First-principles data

AuCoFe$_2$ (Pmmm, orthorhombic); EAM (force field) (remark: doubtful: it relaxed to a cell whose proportions differ from the given one's by over 8%); polycrystalline shear modulus in the Voigt-Reuss-Hill approximation: 41.20 GPa; Young's modulus (Voigt–Reuss–Hill average): 113.0 GPa; ν$_{VRH}$: 0.372; polycrystalline P-wave velocity: 4.118 km s⁻¹; transverse sound velocity v$_t$ of the polycrystalline aggregate: 1.859 km s⁻¹; elastic-constant Debye temperature T$_D$: 266.8 K
Pt$_3$NiGe$_2$Si$_2$ (Pm, monoclinic); PET-OMat-S (machine-learned potential); polycrystalline shear modulus in the Voigt-Reuss-Hill approximation: 53.68 GPa; Young's modulus (Voigt–Reuss–Hill average): 143.7 GPa; maximum phonon frequency at Γ (simulation cell): 411.6 cm-1; mixing energy relative to Ni$_2$GeSi and Pt$_2$GeSi in the P21/m structure: -6.560 meV per atom
La4PN3 (Pm-3m); DFT (PBE) (remark: doubtful); polycrystalline shear modulus in the Voigt-Reuss-Hill approximation: 56.75 GPa; Young's modulus (Voigt–Reuss–Hill average): 143.2 GPa; ν$_{VRH}$: 0.261; polycrystalline P-wave velocity: 5.340 km s⁻¹; transverse sound velocity v$_t$ of the polycrystalline aggregate: 3.035 km s⁻¹; elastic-constant Debye temperature T$_D$: 363.1 K
GaInPAs (Pmm2, orthorhombic); DFT (LDA); polycrystalline shear modulus in the Voigt-Reuss-Hill approximation: 38.68 GPa; Young's modulus (Voigt–Reuss–Hill average): 98.44 GPa; ν$_{VRH}$: 0.272; polycrystalline P-wave velocity: 4.907 km s⁻¹; transverse sound velocity v$_t$ of the polycrystalline aggregate: 2.744 km s⁻¹; elastic-constant Debye temperature T$_D$: 317.6 K
NiPdGeSi (Pmn2$_1$, orthorhombic); SevenNet-0 (machine-learned potential) (remark: doubtful: it relaxed to a cell whose proportions differ from the given one's by over 8%); polycrystalline shear modulus in the Voigt-Reuss-Hill approximation: 29.41 GPa; Young's modulus (Voigt–Reuss–Hill average): 82.44 GPa
Ge$_4$SnSiN$_8$ (Pm, monoclinic); DFT (PBEsol); polycrystalline shear modulus in the Voigt-Reuss-Hill approximation: 60.92 GPa; Young's modulus (Voigt–Reuss–Hill average): 164.0 GPa; maximum phonon frequency at Γ (simulation cell): 949.5 cm-1; mixing energy relative to Ge$_2$SiN$_4$ and Ge$_2$SnN$_4$ in the Pm structure: 30.43 meV per atom
GaInMgO$_4$ (Imma, orthorhombic); SevenNet-l3i5 (machine-learned potential); polycrystalline shear modulus in the Voigt-Reuss-Hill approximation: 61.54 GPa; Young's modulus (Voigt–Reuss–Hill average): 161.4 GPa; maximum phonon frequency at Γ (simulation cell): 605.5 cm-1; mixing energy relative to MgGa$_2$O$_4$ and MgIn$_2$O$_4$ in the Fd-3m structure: 32.00 meV per atom; ν$_{VRH}$: 0.312; polycrystalline P-wave velocity: 6.467 km s⁻¹
Zn3CdCl6Br2 (P3m1); PET-MAD-S 1.6+D3(BJ) (machine-learned potential); polycrystalline shear modulus in the Voigt-Reuss-Hill approximation: 12.47 GPa; Young's modulus (Voigt–Reuss–Hill average): 32.21 GPa; elastic stiffness coefficient c$_{11}$: 70.90 GPa; elastic stiffness coefficient c$_{12}$: 32.50 GPa; elastic stiffness coefficient c$_{13}$: 8.71 GPa; elastic stiffness coefficient c$_{33}$: 27.01 GPa
SnZrSr$_2$O$_6$ (C2/m, monoclinic); MACE-MPA-0+D3(BJ) (machine-learned potential); polycrystalline shear modulus in the Voigt-Reuss-Hill approximation: 75.73 GPa; Young's modulus (Voigt–Reuss–Hill average): 194.8 GPa; maximum phonon frequency at Γ (simulation cell): 737.5 cm-1; mixing energy relative to SrSnO$_3$ and SrZrO$_3$ in the Imma structure: -15.96 meV per atom
In$_5$NP$_3$As (Imm2, orthorhombic); DFT (PBEsol); polycrystalline shear modulus in the Voigt-Reuss-Hill approximation: 31.47 GPa; Young's modulus (Voigt–Reuss–Hill average): 82.47 GPa; ν$_{VRH}$: 0.310; Vickers hardness (empirical model): 4.751 GPa; polycrystalline P-wave velocity: 4.635 km s⁻¹; transverse sound velocity v$_t$ of the polycrystalline aggregate: 2.430 km s⁻¹
ordered In₀.₅Ga₀.₂₅Al₀.₂₅Sb₀.₇₅As₀.₂₅ (#6); PET-OMAD-S (machine-learned potential); polycrystalline shear modulus in the Voigt-Reuss-Hill approximation: 22.99 GPa; Young's modulus (Voigt–Reuss–Hill average): 59.39 GPa; maximum phonon frequency at Γ (simulation cell): 309.9 cm-1; mixing energy relative to In$_2$GaAlAs$_4$ and In$_2$GaAlSb$_4$ in the R3m structure: 11.89 meV per atom
In$_2$SeS (P-6m2, hexagonal); PBE+D3(BJ); polycrystalline shear modulus in the Voigt-Reuss-Hill approximation: 16.17 GPa; Young's modulus (Voigt–Reuss–Hill average): 41.10 GPa; elastic stiffness coefficient c$_{11}$: 70.00 GPa; elastic stiffness coefficient c$_{12}$: 24.58 GPa
MnCo3 (Pm-3m); PET-OMat-S (machine-learned potential); polycrystalline shear modulus in the Voigt-Reuss-Hill approximation: 144.3 GPa; Young's modulus (Voigt–Reuss–Hill average): 302.9 GPa; alloy formation energy referenced to the Fm-3m phases of manganese and cobalt: 29.99 meV per atom; ν$_{VRH}$: 0.050; polycrystalline P-wave velocity: 5.719 km s⁻¹; transverse sound velocity v$_t$ of the polycrystalline aggregate: 3.937 km s⁻¹
Mo$_3$S$_5$Se (Cm, monoclinic); PET-OMAD-S+D3(BJ) (machine-learned potential); polycrystalline shear modulus in the Voigt-Reuss-Hill approximation: 51.53 GPa; Young's modulus (Voigt–Reuss–Hill average): 126.8 GPa; ν$_{VRH}$: 0.230
Ga$_4$PAs$_2$Sb (Cm, monoclinic); PET-OMat-S (machine-learned potential); polycrystalline shear modulus in the Voigt-Reuss-Hill approximation: 36.80 GPa; Young's modulus (Voigt–Reuss–Hill average): 90.93 GPa; ν$_{VRH}$: 0.235; Vickers hardness (empirical model): 5.558 GPa; polycrystalline P-wave velocity: 4.649 km s⁻¹; transverse sound velocity v$_t$ of the polycrystalline aggregate: 2.735 km s⁻¹
VAl$_3$O$_6$ (R-3, rhombohedral); SevenNet-l3i5 (machine-learned potential); polycrystalline shear modulus in the Voigt-Reuss-Hill approximation: 103.9 GPa; Young's modulus (Voigt–Reuss–Hill average): 269.9 GPa; elastic stiffness coefficient c$_{11}$: 383.3 GPa; elastic stiffness coefficient c$_{12}$: 174.4 GPa; elastic stiffness coefficient c$_{13}$: 132.3 GPa; elastic stiffness coefficient c$_{33}$: 374.9 GPa
BaTeS$_2$ (P-42$_1$m, tetragonal); DFT (PBEsol); polycrystalline shear modulus in the Voigt-Reuss-Hill approximation: 31.17 GPa; Young's modulus (Voigt–Reuss–Hill average): 74.70 GPa; elastic stiffness coefficient c$_{11}$: 80.45 GPa; elastic stiffness coefficient c$_{12}$: 33.39 GPa; elastic stiffness coefficient c$_{13}$: 19.32 GPa; elastic stiffness coefficient c$_{33}$: 69.91 GPa
InGa3Al2N6 (P-4m2); SevenNet-l3i5 (machine-learned potential); polycrystalline shear modulus in the Voigt-Reuss-Hill approximation: 85.86 GPa; Young's modulus (Voigt–Reuss–Hill average): 219.5 GPa; elastic stiffness coefficient c$_{11}$: 315.5 GPa; elastic stiffness coefficient c$_{12}$: 49.70 GPa; elastic stiffness coefficient c$_{13}$: 132.9 GPa; elastic stiffness coefficient c$_{33}$: 224.3 GPa
Sn2Ge2S7Se (P3m1); PET-OMAD-S+D3(BJ) (machine-learned potential); polycrystalline shear modulus in the Voigt-Reuss-Hill approximation: 26.43 GPa; Young's modulus (Voigt–Reuss–Hill average): 66.69 GPa; elastic stiffness coefficient c$_{11}$: 138.0 GPa; elastic stiffness coefficient c$_{12}$: 45.87 GPa; elastic stiffness coefficient c$_{13}$: 22.56 GPa; elastic stiffness coefficient c$_{33}$: 41.93 GPa
InGaAl2O6 (Cm); MACE-MPA-0 (machine-learned potential); polycrystalline shear modulus in the Voigt-Reuss-Hill approximation: 70.76 GPa; Young's modulus (Voigt–Reuss–Hill average): 183.4 GPa; ν$_{VRH}$: 0.296; polycrystalline P-wave velocity: 7.007 km s⁻¹; transverse sound velocity v$_t$ of the polycrystalline aggregate: 3.772 km s⁻¹; elastic-constant Debye temperature T$_D$: 560.9 K
Al$_5$Zn$_2$ (C2/m, monoclinic); SevenNet-0 (machine-learned potential); polycrystalline shear modulus in the Voigt-Reuss-Hill approximation: 15.54 GPa; Young's modulus (Voigt–Reuss–Hill average): 43.32 GPa
Ni$_8$PtFe$_3$ (Pmmm, orthorhombic); MACE-MPA-0 (machine-learned potential); polycrystalline shear modulus in the Voigt-Reuss-Hill approximation: 102.5 GPa; Young's modulus (Voigt–Reuss–Hill average): 265.5 GPa; ν$_{VRH}$: 0.294
wurtzite AlN (P63mc); r²SCAN+D3(BJ); polycrystalline shear modulus in the Voigt-Reuss-Hill approximation: 133.1 GPa; Young's modulus (Voigt–Reuss–Hill average): 330.9 GPa; elastic stiffness coefficient c$_{11}$: 413.0 GPa; elastic stiffness coefficient c$_{12}$: 142.3 GPa; elastic stiffness coefficient c$_{13}$: 108.6 GPa; elastic stiffness coefficient c$_{33}$: 386.8 GPa [experimental value: shear modulus 131 GPa (ceramic, average over several tests, plate impact tests), Young's modulus 308 GPa (298 K), C11 410 GPa (wurtzite, 300 K), C12 149 GPa, C13 100 GPa (wurtzite, 300 K), C33 388.5 GPa (single crystal, 300 K)]
Ti$_4$CaBa$_3$O$_{12}$ (Im-3m, cubic); rigid-ion Morse (force field); polycrystalline shear modulus in the Voigt-Reuss-Hill approximation: 86.45 GPa; Young's modulus (Voigt–Reuss–Hill average): 220.9 GPa; maximum phonon frequency at Γ (simulation cell): 712.6 cm-1
cubic SnSrO$_3$; DFT (PBE); polycrystalline shear modulus in the Voigt-Reuss-Hill approximation: 88.14 GPa; Young's modulus (Voigt–Reuss–Hill average): 219.6 GPa; elastic stiffness coefficient c$_{11}$: 279.2 GPa; elastic stiffness coefficient c$_{12}$: 76.59 GPa; elastic stiffness coefficient c$_{44}$: 80.32 GPa; ν$_{VRH}$: 0.246
VPd3Ni2Ge3 (Amm2); SevenNet-l3i5 (machine-learned potential) (remark: doubtful: it relaxed to a cell whose proportions differ from the given one's by over 8%); polycrystalline shear modulus in the Voigt-Reuss-Hill approximation: 36.31 GPa; Young's modulus (Voigt–Reuss–Hill average): 101.6 GPa; maximum phonon frequency at Γ (simulation cell): 279.7 cm-1; ν$_{VRH}$: 0.399; polycrystalline P-wave velocity: 4.857 km s⁻¹; transverse sound velocity v$_t$ of the polycrystalline aggregate: 1.992 km s⁻¹
AuNi$_2$Ir (Pmmm, orthorhombic); PET-OMat-S (machine-learned potential); polycrystalline shear modulus in the Voigt-Reuss-Hill approximation: 77.26 GPa; Young's modulus (Voigt–Reuss–Hill average): 204.4 GPa; ν$_{VRH}$: 0.323; polycrystalline P-wave velocity: 4.361 km s⁻¹; transverse sound velocity v$_t$ of the polycrystalline aggregate: 2.230 km s⁻¹; elastic-constant Debye temperature T$_D$: 312.1 K
AlGa$_5$P$_5$As (Pm, monoclinic); GFN1-xTB (tight binding); polycrystalline shear modulus in the Voigt-Reuss-Hill approximation: 36.42 GPa; Young's modulus (Voigt–Reuss–Hill average): 92.60 GPa
Sc$_3$Y$_2$N$_5$ (Immm, orthorhombic); DFT (PBEsol); polycrystalline shear modulus in the Voigt-Reuss-Hill approximation: 141.9 GPa; Young's modulus (Voigt–Reuss–Hill average): 341.1 GPa
ScTaO4 (Pc); MACE-MPA-0+D3(BJ) (machine-learned potential); polycrystalline shear modulus in the Voigt-Reuss-Hill approximation: 69.53 GPa; Young's modulus (Voigt–Reuss–Hill average): 181.4 GPa
GaAs; DFT (PBEsol); polycrystalline shear modulus in the Voigt-Reuss-Hill approximation: 41.74 GPa; Young's modulus (Voigt–Reuss–Hill average): 104.7 GPa; elastic stiffness coefficient c$_{11}$: 109.5 GPa; elastic stiffness coefficient c$_{12}$: 51.36 GPa; elastic stiffness coefficient c$_{44}$: 53.18 GPa; ν$_{VRH}$: 0.254 [experimental value: shear modulus 46.6 GPa, Young's modulus 117 GPa, C11 117.6 GPa (single crystal), C12 53.5 GPa (293 K), C44 59.4 GPa (zinc blende, 300 K), Poisson's ratio 0.24]
Co$_4$GeSi$_3$ (Pm, monoclinic); PET-OMat-S (machine-learned potential); polycrystalline shear modulus in the Voigt-Reuss-Hill approximation: 84.72 GPa; Young's modulus (Voigt–Reuss–Hill average): 218.9 GPa; maximum phonon frequency at Γ (simulation cell): 402.4 cm-1; ν$_{VRH}$: 0.292; polycrystalline P-wave velocity: 6.545 km s⁻¹; transverse sound velocity v$_t$ of the polycrystalline aggregate: 3.549 km s⁻¹